## NaLiNb<sub>2</sub>O<sub>6</sub> (R3, rhombohedral)
HSE06 results
computed band gap E<sub>g</sub>: 4.61 eV

## InGa<sub>3</sub>As<sub>3</sub>Sb (Cm, monoclinic), (0 1 0)-oriented surface, 6.3 Å thick film
PBEsol results
computed band gap E<sub>g</sub>: 0.16 eV

## Ge2SeTe (Cm)
PBEsol results
computed band gap E<sub>g</sub>: 0.41 eV

## ordered GeS<sub>0.5</sub>Se<sub>0.5</sub> (Cm, monoclinic)
GLLB-SC results
computed band gap E<sub>g</sub>: 0.43 eV
expt.: GeS0.5Se0.5 (alloy, Pnma): band gap 1.28 eV (optical absorption)

## Ge<sub>2</sub>Si (I4/mmm, tetragonal), atomically thin sheet, 3 monolayers
r2SCAN results
computed band gap E<sub>g</sub>: 0.00 eV

## Na<sub>2</sub>Cd<sub>3</sub>SeS<sub>3</sub> (R3m, rhombohedral)
HSE06@PBE results
computed band gap E<sub>g</sub>: 2.12 eV

## Ge2Bi3SbTe8 (Pm), sheet, 2 layers
HSE06@PBE results
computed band gap E<sub>g</sub>: 0.87 eV

## Co2NiSi6 (P-3m1), (10-10) surface, 6.6 Å film
PBE results
computed band gap E<sub>g</sub>: 0.00 eV

## SnSi4C5 (R3m)
PBEsol0 results
computed band gap E<sub>g</sub>: 2.60 eV

## MgCuIn<sub>4</sub>S<sub>8</sub> (F-43m, cubic)
PBE results
computed band gap E<sub>g</sub>: 0.00 eV

## Al2O3 (R3m), (11-20) surface, 9.1 Å film
HSE06@PBE results
computed band gap E<sub>g</sub>: 5.16 eV
expt.: bulk Al2O3 (R-3c): band gap 8.8 eV

## Ge (I4<sub>1</sub>/amd, tetragonal)
HSE06 results
computed band gap E<sub>g</sub>: 0.29 eV